- SnCu8 (I4/mmm, No. 139): BEEF-vdW electronic density of states near the Fermi level (within about 0.4 eV) 0.298 states/eV per atom
- Y3MoC3 (Cmcm), neutral Mo vacancy, 28-atom cell, from the pure elements: OFR2 (remark: doubtful: it includes the strain energy of another functional's geometry) ΔEf 5.23 eV
- LiNbO3-type NiTiO3: HSE06 (remark: not the ground state) total magnetic moment per atom 0.40 Bohr magnetons per atom; vs experimental value: NiTiO3 (R-3): saturation moment per atom 0.446 μB (in a saturating field, 1.5 K, pulsed-field magnetisation)
- B2NP(11-20) surface (R3m, No. 160), film thickness 5.8 Å: HSE06 ionisation energy 5.63 eV